r2SCAN+rVV10 run on K₂ScHCl₆ (No. 12) finished: electron density of states mass = 20 m_e, effective density of conduction states at 300 K = 2.2e+21 per cm³, distance to the next conduction band = 0.00 eV, hole mass = 1.4 m_e, hole density of states mass = 3.7 m_e, effective density of valence states at 300 K = 1.8e+20 per cm³
r²SCAN run on Sr₂Ni₃CuGe₄ (No. 115) finished: mean Bader basin volume (Sr) = 17.2 Å³, mean Bader basin volume (Ni) = 15.6 Å³, mean Bader basin volume (Cu) = 15.0 Å³, mean Bader basin volume (Ge) = 19.6 Å³
r²SCAN run on Sr₃U₂PuN₆ (No. 12) finished: nearest neighbours (U–N) = 2.21 Å, nearest neighbours (Pu–N) = 2.48 Å, nearest neighbours (Sr–N) = 2.66 Å
r²SCAN run on Y4RuSe3 (Cmmm) finished: nearest neighbours (Y–Ru) = 2.59 Å, nearest neighbours (Y–Se) = 2.89 Å
r²SCAN run on KSn2(PO4)3 (R-3) finished: mean Bader basin volume (K) = 19.7 Å³, mean Bader basin volume (Sn) = 9.5 Å³, mean Bader basin volume (P) = 2.7 Å³, mean Bader basin volume (O) = 16.0 Å³
r²SCAN run on La₃Pt₄P₂ (No. 12) (remark: metallic, and in good metals electrons carry most of the heat) finished: bulk over shear modulus = 3.02, longitudinal sound speed = 4.05 km/s, transverse sound speed = 1.94 km/s, mean sound speed = 2.18 km/s, Debye temperature = 233 K, minimum lattice thermal conductivity = 0.57 W/(m K)
r2SCAN+rVV10 run on SrAt₃ (No. 11) finished: permittivity at 633 nm (ε1) = 1.0, permittivity at 633 nm (ε2) = 0.48
r²SCAN run on ZrRu₄Si₂ (No. 62) finished: states at the Fermi level = 0.22 per eV per atom
r2SCAN+rVV10 run on ordered Na₀.₆Li₀.₄Br₀.₆Cl₀.₄ (No. 139) finished: electron density of states mass = 0.39 m_e, effective density of conduction states at 300 K = 6e+18 per cm³, distance to the next conduction band = 0.75 eV, hole mass = 2.8 m_e, hole density of states mass = 8.7 m_e, effective density of valence states at 300 K = 6.5e+20 per cm³
r²SCAN run on Ho₂MgGe₂ (No. 127) finished: quadrupole coupling size (Ge) = 46.1 MHz, highest NQR line (Ge) = 7.26 MHz
r²SCAN run on NaClF₅ (No. 63) finished: absorption of a small sphere in water (400 to 700 nm) = 28 μm²/μm³, absorption of a small sphere in water (700 to 1350 nm) = 1.9 μm²/μm³
r²SCAN run on Sr₂Sc₂(B₂O₅)(BO₃)₂ (No. 2) finished: volume = 11.6 Å³ per atom [experimental value: volume = 11.60 Å³/atom (diffraction)]
r2SCAN+rVV10 run on Pa(HPO₃)₂ (No. 164) finished: magnetisation = 0.077 T
r²SCAN run on Ni₃Pt₁₂Zn (No. 123) finished: net moment = 0.00 μB per atom
r2SCAN+U run on Co₂Mn₃Cr(PO₄)₆ (No. 1) finished: bulk over shear modulus = 2.86, longitudinal sound speed = 7.80 km/s, transverse sound speed = 3.81 km/s, mean sound speed = 4.28 km/s, Debye temperature = 562 K, minimum lattice thermal conductivity = 1.7 W/(m K)
HSE run on C₁₀H₁₂MnO₄P (No. 2) finished: calculated band gap = 4.41 eV
r2SCAN+rVV10 run on Bi₃SbS₆ (No. 36) finished: field gradient Vzz (Sb) = -15.3 ×10²¹ V/m², field gradient's asymmetry (Sb) = 0.33, quadrupole coupling size (Sb) = 201 MHz, highest NQR line (Sb) = 59.2 MHz
r²SCAN run on Ta₆NiSn₂ (No. 189) finished: resistivity times mean free path along worst axis = 42.1 ×10⁻¹⁶ Ω m²
HSE run on Sr2NpPuO6 (P21/c) finished: calculated least direct gap = 2.44 eV
r²SCAN run on anti-NiAs-type rhodium monoboride finished: mean Bader basin volume (Rh) = 13.6 Å³, mean Bader basin volume (B) = 6.6 Å³
r²SCAN run on Ca4PdSn8 (Pmm2) finished: colour CIELAB (L*) = 83, colour CIELAB (a*) = 2, colour CIELAB (b*) = 9, colour CIELAB (C*) = 9
r²SCAN run on Ti6GaC3 (P21/m) finished: elastic constant (C46) = 21.0 GPa
r²SCAN run on Sc₃SbPO (No. 11) finished: volume = 20.7 Å³ per atom
r²SCAN run on BaPt3Al5 (Cmcm) finished: interband ε2 (3 eV) = 9.1, interband ε2 (5 eV) = 5.7